Simulation summary

CHg3Sc (space group Pm-3m) / PBE / calculated E<sub>g</sub>: 0.00 eV
Y<sub>3</sub>LiAg<sub>2</sub>Mg<sub>3</sub> (space group Amm2) / PET-OMAD-S (machine-learned potential) / volume per atom: 23.4 Å3/atom
ordered Sn<sub>0.25</sub>Ge<sub>0.75</sub>O<sub>2</sub> (space group Pmmm), under biaxial strain of +1.5% in the (001) plane / rigid-ion Morse (force field) / volume per atom: 10.3 Å3/atom
zinc-blende ZnS (space group F-43m), sheared by +2.4% between the [001] and [110] axes / PBEsol (remark: without LO-TO splitting) / maximum zone-center phonon frequency (no LO-TO splitting): 281 1/cm; vs experiment: unstrained ZnS (F-43m): highest zone-centre phonon 277 cm⁻¹ (Raman scattering at room temperature)
HfTi<sub>2</sub>N<sub>3</sub> (space group P-3m1) / LAK / density of states within about 0.4 eV of the Fermi energy: 0.378 states/eV per atom
ordered PbS<sub>0.25</sub>Se<sub>0.25</sub>Te<sub>0.5</sub> (space group P2/m), sheared by +3.6% between the [100] and [010] axes / HSE03 / calculated E<sub>g</sub>: 0.76 eV
AlCl3, sheet, -2% biaxial strain in its plane / r2SCAN / ionization potential: 8.17 eV
GaAs (space group P63/mmc) / BLYP / bulk modulus K: 51 GPa; vs experiment: GaAs (F-43m): bulk modulus 74.66 GPa (298 K, isothermal)
Ba<sub>2</sub>TiPbO<sub>6</sub> (space group Amm2) / MACE-MPA-0 (machine-learned potential) / isotropic shear modulus μ (Hill approximation): 48.27 GPa / Young's modulus (Voigt–Reuss–Hill average): 121.6 GPa / Poisson's ratio from the Hill-averaged bulk and shear moduli: 0.259 / longitudinal wave velocity of the polycrystalline aggregate: 4.674 km s⁻¹ / polycrystalline transverse sound velocity: 2.665 km s⁻¹ / Debye temperature derived from elastic moduli: 355.3 K
Ta<sub>4</sub>BC (space group P4/mcc) / MS2 (remark: doubtful: it includes the strain energy of another functional's geometry) / ΔE vs. I422 order: -11.74 meV/atom
ZrNbN<sub>2</sub> (space group P4/mmm) / PBEsol / density of states within about 0.2 eV of the Fermi energy: 0.443 states/eV per atom / mean carrier speed at the Fermi energy: 8.254 10⁵ m/s
HfSSe (space group P3m1), +1% biaxial strain in the (0001) plane, other dimensions held / PBE+D3(BJ) (remark: without LO-TO splitting) / maximum zone-center phonon frequency (no LO-TO splitting): 297 1/cm
La2FeAlO6 (space group P4/mmm), at 3 GPa / MACE-MPA-0 (machine-learned potential) / volume per atom: 11.5 Å3/atom
ordered GeCdSe<sub>0.5</sub>Te<sub>1.5</sub> (space group Pmmm) / r2SCAN (remark: doubtful) / density of states within about 0.2 eV of the Fermi energy: 0.140 states/eV per atom
MnPtNi<sub>2</sub> (space group Pmm2), under biaxial strain of +2% in the (001) plane / PBEsol / net magnetic moment μ: 1.29 μB per atom
Ag3Zn3Sn2 (space group Pmm2) / PBEsol / density of states within about 0.2 eV of the Fermi energy: 0.296 states/eV per atom
ordered K<sub>0.4</sub>Na<sub>0.6</sub>Br (space group I4/mmm) / PBEsol / volume per atom: 30.0 Å3/atom
In<sub>2</sub>Al<sub>4</sub>NP<sub>5</sub> (space group Cm), uniaxial [100] strain of +0.75% / r2SCAN / lattice parameter a: 20.24 angstrom / cell length b: 3.818 angstrom / unit-cell parameter c: 6.664 angstrom / ρ<sub>calc</sub>: 3.463 g/cm^3 / mean nearest-neighbour distance: 2.255 angstrom / d<sub>min</sub>(In–first shell): 2.239 angstrom
Ba3SrO4 (space group Pm-3m), +4.5% uniaxial strain along [001] / HSE06@PBE / calculated minimum direct energy gap: 3.537 eV
ordered Mg<sub>0.4</sub>Cd<sub>0.6</sub>S<sub>0.2</sub>Te<sub>0.8</sub> (space group Cm) / PBEsol+D3(BJ) (remark: doubtful: it includes the strain energy of another functional's geometry) / enthalpy of formation: -0.53 eV/atom
Fe2Co4InAl (space group R-3m), +1.2% biaxial strain in the (0001) plane / PBEsol / lattice parameter a: 4.108 angstrom / unit-cell parameter c: 19.91 angstrom / ρ<sub>calc</sub>: 8.375 g/cm^3 / mean nearest-neighbour distance: 2.401 angstrom / d<sub>min</sub>(Co–first shell): 2.373 angstrom / first-shell Co bond distance (max.): 3.013 angstrom
HgBiO<sub>2</sub> (space group P6<sub>3</sub>/mmc) / PBE+D3(BJ) / volume per atom: 19.6 Å3/atom
CsCl-type LiBr / LDA / volume per atom: 19.9 Å3/atom; vs experiment: LiBr (Fm-3m): volume 20.81 Å³/atom (diffraction)
WN (space group P6<sub>3</sub>mc) / PBE / volume per atom: 11.8 Å3/atom; vs experiment: WN (P-6m2): volume 10.23 Å³/atom (diffraction)
FeCo<sub>6</sub>Pt (space group P4/mmm), under biaxial strain of +0.75% in the (110) plane / PET-OMat-S (machine-learned potential) / ΔE vs. the undeformed cell: 1.426 meV/atom / direction-averaged in-plane stress σ<sub>ip</sub> (positive for tension): 2.566 GPa
SnSi<sub>5</sub>Ge<sub>6</sub> (space group C2) / SevenNet-l3i5 (machine-learned potential) / bulk modulus K: 71 GPa
PbWS2Se2 (space group P2/m) / rev-vdW-DF2 (remark: doubtful) / density of states within about 0.2 eV of the Fermi energy: 0.339 states/eV per atom
YSc<sub>3</sub>Al<sub>2</sub>N<sub>6</sub> (space group C2), under biaxial strain of +1% in the (001) plane / PBE / hole conductivity effective mass (directional harmonic mean): 0.406 m_0 / ΔE vs. the undeformed cell: 3.173 meV/atom / direction-averaged in-plane stress σ<sub>ip</sub> (positive for tension): 4.455 GPa
NbW<sub>2</sub>Mo<sub>3</sub>C<sub>6</sub> (space group P3m1) / RPBE (remark: doubtful: it includes the strain energy of another functional's geometry) / enthalpy of formation: -0.18 eV/atom
Cs<sub>3</sub>Bi<sub>7</sub>Se<sub>12</sub> (space group Cm), uniaxial [100] strain of +2% / PBE / CBM effective mass: 0.22 m_0
CoGe2 (space group Cmce) / LDA / volume per atom: 13.7 Å3/atom
AgBiGe<sub>2</sub>P<sub>4</sub> (space group I-4), under biaxial strain of +2% in the (001) plane / SevenNet-0 (machine-learned potential) / volume per atom: 24.0 Å3/atom